formula; space group; system; method; remark; result; expt.
Zr2GeSiO8; No. 143; -; PBEsol; -; E_f -2.77 eV/atom; -
Pb5Hf4ZrO15; No. 35; -; PBE; -; average electron effective mass 0.33 m_0; -
VSnS4; No. 156; -; LDA; doubtful: it includes the strain energy of another functional's geometry; E_f -0.69 eV/atom; -
CuAu-type InGaP2; -; -; HSE06; -; calculated minimum direct band gap 1.644 eV; InGaP2 (alloy, F-43m): band gap = 1.9 eV (295 K)
WReSeTe3; No. 6; -; PBE+D3(BJ); -; cell volume per atom 23.4 Å³/atom; -
AuCuSb; No. 129; -; PET-OMat-S (machine-learned potential); -; elastic constant C44 26.21 GPa; -
MgZnO2; P3m1; -; PBEsol; -; energy difference ΔE with respect to the C2 phase -15.56 meV atom⁻¹; -
chalcopyrite lithium thioindate; -; -; PBE0@PBE; -; calculated minimum direct band gap 3.893 eV; LiInS2 (Pna21): band gap = 3.56 eV (295 K, optical transmittance)
Al5InSb6; P31m; -; PET-OMAD-S (machine-learned potential); -; cell volume per atom 29.9 Å³/atom; -
marcasite-type FeSe2; Pnnm; -; PET-MAD-S 1.6 (machine-learned potential); -; cell volume per atom 16.5 Å³/atom; volume = 16.48 Å³/atom (50 K, diffraction)
HfMoCN; No. 6; under biaxial strain of +1.5% in the (001) plane; PBEsol; -; "D(E) averaged from about 0.4 eV below to about 0.4 eV above EF 0.352 states/eV per atom; strain energy 7.804 meV atom⁻¹; average in-plane stress (tensile positive) 7.104 GPa"; -
mercuric sulfate (HgSO4); No. 216; -; SevenNet-0 (machine-learned potential); -; lowest zone-center optical phonon frequency (negative if imaginary) -128.3 cm^-1; -
SnZrSe4; No. 82; under biaxial strain of +1% in the (001) plane; GLLB-SC; -; average electron effective mass 0.62 m_0; -
CsFeS2; No. 71; +1.5% strain applied along the [010] axis; r2SCAN+rVV10; doubtful; harmonic average of the effective mass of holes over crystal directions 1.444 m_0; -
CoFe; P-6m2; -; r2SCAN+rVV10; doubtful: a missing or small moment may come from starting with too little spin, or none; E_f 0.57 eV/atom; -
ZrSiC2; R3m; -; PBE; -; calculated band-gap energy 0.97 eV; -
Pb2HgSe3; No. 164; -; PBE; -; cell volume per atom 28.1 Å³/atom; -
NbPtSi; No. 216; -; PBEsol; -; lowest zone-center optical phonon frequency (negative if imaginary) 214.2 cm^-1; -
HfZrTi2O8; No. 47; under biaxial strain of -1% in the (001) plane; PBE; doubtful; average electron effective mass 1.02 m_0; -
Bi2S2Te; No. 139; pressurized to 2 GPa; PBEsol; doubtful; D(E) averaged from about 0.2 eV below to about 0.2 eV above EF 0.103 states/eV per atom; -
MnCu; No. 166; -; LDA (VWN); doubtful; "D(E) averaged from about 0.2 eV below to about 0.2 eV above EF 1.212 states/eV per atom; average electron speed at the Fermi level 3.286 10⁵ m/s"; -
β-silicon nitride; -; under biaxial strain of +2% in the (0001) plane; PBEsol; -; strain perpendicular to the (0001) plane -0.753 %; -
MnFe3; No. 221; -; r2SCAN+rVV10; -; magnetization M 3.02 μB per atom; -
CsCl-type IrGa; No. 221; -; PBE; -; "mass per unit volume 15.20 g/cc; mean nearest-neighbor separation 2.649 Å; a-axis length 3.059 Å; mean distance d_avg of the 8 nearest atoms from the Ir site 2.649 Å"; a = 3.004 Å (diffraction)
tungsten sulfoselenide (WSeS); -; sheet, uniaxial strain εxx = +2.25%, x ∥ shortest lattice vector; HSE06@PBE; -; calculated minimum direct band gap 2.040 eV; -
InGaS2; P63mc; -; LDA; -; average electron effective mass 0.15 m_0; -
ZrSSe; -; sheet, on the lattice of SnSSe; PBE; -; calculated minimum direct band gap 1.287 eV; -
LiLaAg2; No. 123; -; PBEsol; -; Debye temperature (elastic) 194.3 K; -
TiSn2Se6; No. 164; -; PBE+D3(BJ); -; E_f -0.59 eV/atom; -
B3 zinc oxide; -; under biaxial strain of +1.5% in the (111) plane; GW (G₀W₀@PBE); -; calculated minimum direct band gap 1.571 eV; unstrained ZnO (zinc blende, F-43m): band gap = 3.27 eV
Pt2Mo-type VNi2; No. 71; -; LAK; -; "D(E) averaged from about 0.2 eV below to about 0.2 eV above EF 0.837 states/eV per atom; average electron speed at the Fermi level 3.518 10⁵ m/s"; -
ruthenium (Ru); -; -; PBEsol; -; lowest zone-center optical phonon frequency (negative if imaginary) 204.8 cm^-1; -